Computed values

Formula  Symmetry  Case  Method  Remark  Result  experiment
monoclinic Zn₂Mg₂Cd₄Se₃Te₅  Pm, no. 6  -  r2SCAN meta-GGA  -  harmonic mean of the directional hole effective masses 0.311 mₑ; mixing energy relative to Cd₄Zn₄Se₃Te₅ and Cd₄Mg₄Se₃Te₅ in the Pm structure 15.09 meV/atom  -
rhombohedral GaInAsSb  R3m, no. 160  Be dopant on a Ga site, 1/7 substitution  DFT-LDA  -  N(E) within ~0.4 eV of EF 0.137 states/eV per atom  -
BeSnAs2  R3m  (11-20) surface, 7.9 Å film  DFT-LDA  -  average distance from each atom to its closest neighbor 2.311 Å; slab thickness between the outermost nuclei 6.556 Å; shortest interatomic distance 2.176 Å  -
KZnP  P63/mmc  In substituting for Zn, under -1% of biaxial strain in the (0001) plane, 1 in 8  PBE0  -  theoretical largest energy gap near the Fermi level 1.266 eV; theoretical electronic gap between occupied and empty levels 0.000 eV  -
rock-salt HfN  Fm-3m  Bi substituting for Hf, 1 in 16  MACE-MPA-0 (machine-learned potential)  -  ΔE_sub 7.88 eV  -
tetragonal WTeMo₂O₁₂  P4, no. 75  -  DFT (PBE)  doubtful: it includes the strain energy of another functional's geometry  mixing energy relative to WMoO₆ and TeMoO₆ in the P4cc structure 3.938 meV/atom  -
orthorhombic SrBaOI₂  Ima2, no. 46  -  DFT (PBE)  -  average distance d_avg from Ba to the 2 nearest atoms 2.569 Å  -
tetragonal In₂CaSi₂  P4mm, no. 99  -  PET-OMat-S (machine-learned potential)  -  elastic modulus C44 22.75 GPa; νH 0.275  -
AuGe2  Fm-3m  (311) surface, 5.6 Å film  DFT (PBEsol)  -  theoretical energy band gap 0.00 eV  -
tetragonal InScYN₃  I4mm, no. 107  -  DFT-LDA  -  harmonic mean of the directional hole effective masses 0.370 mₑ  -
trigonal Pb₃SSeTe(11-20) slab  P3m1, no. 156  slab thickness = 6.6 Å  HSE06 hybrid DFT  -  ionization potential (IP) 4.97 eV  -
orthorhombic SnTiS₄  Imma, no. 74  -  DFT-LDA  -  atomic volume 20.4 Å³ per atom  -
monoclinic Cd₆SSe₅  Cm, no. 8  -  r2SCAN meta-GGA  -  lattice parameter a 22.41 Å; cell length b 4.313 Å; lattice constant c 7.032 Å; conventional unit-cell parameter β 90.02 °  -
monoclinic Ga₅N₂Sb₃  C2, no. 5  -  DFT (PBEsol)  -  N(E) within ~0.4 eV of EF 0.052 states/eV per atom  -
cubic SnKCsCl₆(110) slab  F-43m, no. 216  slab thickness = 14.9 Å  DFT (PBE)  -  average distance from each atom to its closest neighbor 2.699 Å; slab thickness between the outermost nuclei 14.53 Å; shortest interatomic distance 2.446 Å  -
orthorhombic GeSc₂Se₂S₂  Imm2, no. 44  -  PET-OMAD-S (machine-learned potential)  -  highest Γ-point phonon frequency of the simulation cell 298.0 cm⁻¹; mixing energy relative to GeSc₂Se₄ and GeSc₂S₄ in the I-4m2 structure 12.27 meV/atom  -
Ti2Al2CN  Imm2  (010) surface, 6.2 Å film  DFT (PBE)  doubtful: it includes the strain energy of another functional's geometry  surface energy 1.18 J/m^2  -
CdTl4As4Se  R3m  -  B3LYP+D3(BJ)  -  theoretical energy band gap 0.00 eV  -
tetragonal NbVO₄(110) slab  I4₁md, no. 109  slab thickness = 4.7 Å  DFT (PBEsol)  -  maximum spin magnetic moment on a single atom 1.284 Bohr magnetons  -
trigonal GaInSe₂  P-3m1, no. 164  -  DFT-LDA  doubtful: the gap is so narrow that the bands may be inverted  me* 0.05 mₑ  -
alpha-LiFeO2-type lithium indium oxide(110) slab  -  slab thickness = 6.1 Å  DFT (PBEsol)  -  theoretical energy band gap 1.77 eV  bulk LiInO2 (tetragonal, I41/amd): band gap 4.0 eV (powder, UV-vis diffuse reflectance)
monoclinic Sn₃Ge₃Si₄  Cm, no. 8  neutral Sn vacancy defect (next to 3 Ge and 1 Si), 30-site supercell  DFT (PBEsol)  -  average displacement of first-nearest-neighbor atoms away from the defect site -0.642 Å; largest atomic shift in the host crystal 0.687 Å  -
alpha-bismuth(III) oxide  P2₁/c, no. 14  -  SevenNet-l3i5 (machine-learned potential)  -  atomic volume 17.1 Å³ per atom  volume 16.47 Å³/atom (diffraction)
FeNiB  Ima2  neutral B-on-Ni antisite, 24-atom cell, from the pure elements  r2SCAN meta-GGA  doubtful: it includes the strain energy of another functional's geometry  ΔEf 1.73 eV  -
cadmium tin phosphide chalcopyrite(110) slab  -  slab thickness = 8.3 Å  HSE06@PBE  -  theoretical minimum direct energy gap 1.739 eV  bulk CdSnP2 (I-42d): band gap 1.14 eV
trigonal AlB₂P₃  P3m1, no. 156  -  DFT (PBE)  -  lattice parameter a 3.414 Å; lattice constant c 8.645 Å; density 2.693 g/cm^3; average distance from each atom to its closest neighbor 2.034 Å; shortest interatomic distance 1.971 Å  -
rhombohedral InSbNi₂O₆  R3, no. 146  neutral Sb-on-Ni antisite defect (site 2 of 2), 40-site supercell  DFT (PBE)  not the ground state  average displacement of first-nearest-neighbor atoms away from the defect site 0.093 Å; largest atomic shift in the host crystal 0.238 Å  -
monoclinic SnSSe  C2/m, no. 12  isolated sheet, 3-layer  PBEsol+D3  -  ionization potential (IP) 6.28 eV  -
2H-aluminum nitride(11-20) slab  -  slab thickness = 7.8 Å  HSE06 hybrid DFT  -  electron affinity χ 2.60 eV  AlN (P63mc): electron affinity 1.9 eV
platinum ditelluride  -  P dopant on a Te site in a sheet, with 12.5% phosphorus  DFT (PBE)  doubtful  WF 4.50 eV  -
rhombohedral AsP  R3m, no. 160  -  r2SCAN+D3(BJ)  -  compression modulus 56 GPa  -
orthorhombic TiZrC₂  Pmmn, no. 59  -  DFT (PBE)  -  N(E) within ~0.2 eV of EF 0.149 states/eV per atom  -